Simulation summary

Q: What does HSE06 hybrid DFT give for CaMoN3 (C2/m)?
A: The theoretical band gap is 1.75 eV.

Task: estimate the r²SCAN+rVV10 result for Ga2Sb2C4N2H16Se7 (No. 15).
Answer: theoretical band gap 2.35 eV

Task: estimate the HSE06 hybrid DFT result for SiSeS (No. 14).
Answer: theoretical band gap 3.56 eV

Task: estimate the DD-r²SCANH with spin-orbit coupling result for Sb4O5Br2 (No. 14).
Answer: theoretical band gap 3.62 eV
Experimentally, Sb4O5Br2 (P21/c) has a band gap of 3.4 eV (powder, UV-vis absorption edge).

Q: What does HSE06 hybrid DFT give for pyrochlore Ti2Y2O7?
A: The theoretical band gap is 4.50 eV.

Q: What does rev-vdW-DF2 give for 2H-NbSe2?
A: The theoretical band gap is 0.00 eV.
Experiment gives it a band gap of 0 eV (2H, a metal, no gap).

Q: What does DD-RSH-CAM give for Al3HoCl12 (No. 151) (remark: 4f levels left out)?
A: The theoretical band gap is 8.47 eV.

Q: What does HSE06 hybrid DFT give for G-type Ce2Si2O7?
A: The theoretical band gap is 4.35 eV.

Task: estimate the HSE06 hybrid DFT result for AlS (No. 160).
Answer: theoretical band gap 2.38 eV

Q: What does HSE06 hybrid DFT give for Zn2MgTe3 (No. 44)?
A: The theoretical band gap is 2.56 eV.

Task: estimate the G0W0 with spin-orbit coupling result for CdSb-type ZnAs.
Answer: theoretical band gap 0.88 eV
As measured, ZnAs (Pbca) has a band gap of 0.9 eV (diffuse reflectance).

Q: What does HSE06 hybrid DFT give for Mn5CrO8 (C2/m)?
A: The theoretical band gap is 2.36 eV.

Task: estimate the HSE06 hybrid DFT result for wolframite WNiO4.
Answer: theoretical band gap 4.09 eV
Experiment gives WNiO4 (P2/c) a band gap of 2.97 eV (wolframite).

Task: estimate the r2SCAN meta-GGA result for Ca3Nd2Ge4 (P21/c) (remark: 4f levels left out).
Answer: theoretical band gap 0.23 eV

Q: What does DD-r²SCANH with spin-orbit coupling give for GaLa3O6 (No. 36)?
A: The theoretical band gap is 6.49 eV.

Task: estimate the r²SCAN+rVV10 result for PbSb2Te4 (No. 166) (remark: without spin-orbit coupling).
Answer: theoretical band gap 0.47 eV

Q: What does DD-r²SCANH with spin-orbit coupling give for Ga4Se3S (No. 186)?
A: The theoretical band gap is 2.34 eV.

Task: estimate the HSE06 hybrid DFT result for CuSrSeF (No. 129).
Answer: theoretical band gap 2.49 eV
In the lab, CuSrSeF (P4/nmm) shows a band gap of 2.8 eV (film, UV-vis-NIR optical transmission).

Q: What does DD-r²SCANH with spin-orbit coupling give for Aurivillius-phase Nb2Bi2SrO9 (No. 36)?
A: The theoretical band gap is 4.12 eV.
When Nb2Bi2SrO9 (Cmc21) is measured, the band gap is 3.43 eV (powder, UV-visible absorption edge).

Q: What does HSE06 hybrid DFT give for In4Sb3P (No. 25) (remark: without spin-orbit coupling)?
A: The theoretical band gap is 0.23 eV.

Q: What does HSE06 hybrid DFT give for SnZnCuAgTe4 (No. 82)?
A: The theoretical band gap is 0.92 eV.

Task: estimate the HSE06 hybrid DFT result for MgHg2CdS4 (I-42m).
Answer: theoretical band gap 1.73 eV

Task: estimate the HSE06 hybrid DFT result for CdGdCsTe3 (No. 63).
Answer: theoretical band gap 2.24 eV

Q: What does DD-r²SCANH with spin-orbit coupling give for orthorhombic perovskite HfSrO3 (No. 62)?
A: The theoretical band gap is 6.87 eV.
As measured, HfSrO3 (Pnma) has a band gap of 6.1 eV (film, spectroscopic ellipsometry).

Q: What does HSE06 hybrid DFT give for Fe3O8 (No. 166)?
A: The theoretical band gap is 0.08 eV.

Q: What does DD-r²SCANH with spin-orbit coupling give for zinc-blende CdS (No. 216)?
A: The theoretical band gap is 2.59 eV.
Measurements on CdS (F-43m) find a band gap of 2.5 eV (cubic, direct).

Task: estimate the HSE06 hybrid DFT result for Sc4Ge3 (No. 220).
Answer: theoretical band gap 0.00 eV

Task: estimate the HSE06 hybrid DFT result for CrAuSe2 (No. 160).
Answer: theoretical band gap 0.96 eV

Task: estimate the HSE06 hybrid DFT result for ZnBa2N2 (No. 139).
Answer: theoretical band gap 1.28 eV

Q: What does TASK give for MoSeS (No. 164)?
A: The theoretical band gap is 0.99 eV.
Experimentally, MoSeS (P3m1) has a band gap of 1.96 eV (film, 1 layer, 13 K, scanning tunnelling spectroscopy).

Task: estimate the r2SCAN meta-GGA result for Zn2Au6Cu (No. 136).
Answer: theoretical band gap 0.00 eV

Q: What does HSE06 hybrid DFT give for chalcopyrite InCuTe2?
A: The theoretical band gap is 1.02 eV.
Experimentally, InCuTe2 (I-42d) has a band gap of 0.95 eV.